A (110)-oriented surface of MgYAuAg in #216 (4.9-Å-thick slab) was studied in HSE06 hybrid DFT, where its calculated energy band gap equals 0.0 eV.
Within HSE06 hybrid DFT, the (11-20) surface of Mg4Ir2GeSi in P-6m2 (8.4 Å film) is found to have a calculated energy band gap of 0.0 eV.
Within DSH, Mg3SnSe4 in #121 is found to have a calculated energy band gap of 1.9 eV.
Zn3TeS2 in #36 was studied in OFR2, where its calculated energy band gap equals 1.9 eV.
Within B3PW91, Sn3GeSe4S4 in #1 is found to have a calculated energy band gap of 2.8 eV.
Within DFT (PBEsol), CaMgLa2 in #123 is found to have a calculated energy band gap of 0.0 eV.
A (100)-oriented surface of TlNbOF4 in #5 (13.9-Å-thick slab) was studied in HSE06 hybrid DFT, where its calculated energy band gap equals 4.8 eV.
Within HSE06 hybrid DFT, a (10-10)-oriented surface of MnNi3Ga2 in #164 (10.5-Å-thick slab) is found to have a calculated energy band gap of 0.0 eV.
Hg2MgZn3SSe5 in #8 was studied in HSE06 hybrid DFT, where its calculated energy band gap equals 1.6 eV.
Within DFT (PBEsol), a (001)-oriented surface of YbPtGe in #62 (7.4-Å-thick slab) is found to have a calculated energy band gap of 0.0 eV. As measured, bulk YbPtGe (Pnma) has a band gap of 0 eV (a metal, no gap).
NbSn2PtTe8 in #10 was studied in rev-vdW-DF2, where its calculated energy band gap equals 0.0 eV.
Within DFT (PBEsol), a (100)-oriented surface of NaO2Cl in #15 (11.6-Å-thick slab) is found to have a calculated energy band gap of 2.7 eV.
The (100) surface of BiInSe3 in Pnma (9.8 Å film) was studied in HSE06 hybrid DFT, where its calculated energy band gap equals 1.4 eV. When BiInSe3 (alloy, R-3m) is measured, the band gap is 0.85 eV (film, optical).
A (110)-oriented surface of YIrGe in #62 (5.4-Å-thick slab) was studied in HSE06 hybrid DFT, where its calculated energy band gap equals 0.0 eV.
NbWS3Se in #6 was studied in HSE06+D3(BJ), where its calculated energy band gap equals 0.0 eV.
SrBi2HfS4O2 in #1 was studied in r²SCANh, where its calculated energy band gap equals 2.6 eV.